Calculated properties

| Formula | Space group | Method | Cell volume per atom [Å^3/atom] | experiment |
|---|---|---|---|---|
| 2H-tungsten diselenide | - | DFT (LDA) | 19.5 | volume 20.15 Å³/atom (diffraction) |
| niobium subcarbide | No. 164 | DFT (LDA) | 13.6 | - |